Crystal & Symmetry & System & Method & Remark & Volume per atom [Å^3/atom] & measured \\
\hline
Hf3Sn2 & P4/mbm & - & optB86b-vdW & - & 21.8 & - \\
La5As4Sb & I4/mmm & -0.75% biaxial strain in the (001) plane & PET-OMat-S (machine-learned potential) & - & 30.4 & - \\
AuSnBi & P-43m & - & PET-OMat-S (machine-learned potential) & - & 27.7 & - \\
Na2InBiI6 & R3 & -1% biaxial strain in the (0001) plane & PBEsol & - & 40.1 & - \\
MnCo2Ni & P4/mmm & - & LDA & not the ground state; doubtful & 9.8 & - \\
MoWIr4Ga2 & P4/mmm & - & r²SCAN & - & 14.4 & - \\
CaLaNi2Pb2 & P-3m1 & - & r²SCAN & - & 23.1 & - \\
Cr3Co & Pm-3n & - & MS-PBEl & - & 11.0 & - \\
BaTi2O5 & C2/m & - & r²SCAN & - & 12.8 & volume = 12.68 Å³/atom (diffraction) \\
orthorhombic tungsten(VI) oxide & Pbcn & +2.4% uniaxial strain along [001] & PET-OMat-S (machine-learned potential) & doubtful & 14.5 & unstrained WO3 (P21/c): volume = 13.22 Å³/atom (diffraction) \\
α-GeSe & Pnma & +1.5% biaxial strain in the (001) plane & r²SCAN+rVV10 & - & 24.0 & unstrained GeSe (Pnma): volume = 22.57 Å³/atom (diffraction) \\
BaLuTe2F & P4/mmm & - & PBEsol & - & 29.6 & - \\
Ag3TlZrS4 & P-43m & -1% biaxial strain in the (001) plane & HSE06 & - & 27.6 & - \\
cubic Laves phase PuPt2 & - & - & HSE06 & - & 18.8 & volume = 18.53 Å³/atom (diffraction) \\
Ba2La2Cu2Se3S3 & Pm & - & PET-MAD-S 1.6+D3(BJ) (machine-learned potential) & - & 27.3 & - \\
Cs2RbLaF6 & Fm-3m & - & BLYP & - & 25.5 & - \\
Ba2IrCuAl4 & Amm2 & -1.2% biaxial strain in the (100) plane & PET-OMat-S (machine-learned potential) & - & 23.8 & - \\
C5FeO5 & C2/c & - & LDA & - & 13.8 & volume = 16.01 Å³/atom (diffraction) \\
Nb4Mn4Ni4Zn3Ga & P-43m & - & MACE-MPA-0 (machine-learned potential) & - & 13.8 & - \\
CoPTe & P2_13 & - & WC & - & 16.1 & - \\
C8H18As2O4 & C2/m & - & PET-MAD-S 1.6+D3(BJ) (machine-learned potential) & - & 10.7 & - \\
Y2FeCoGe4 & C2 & C2 order & SevenNet-0 (machine-learned potential) & - & 18.1 & - \\
In4Al3Sb2As5 & R3m & - & r²SCAN & - & 27.9 & - \\
C8H6Se2 & P21/c & - & PBEsol+D3(BJ) & - & 11.2 & - \\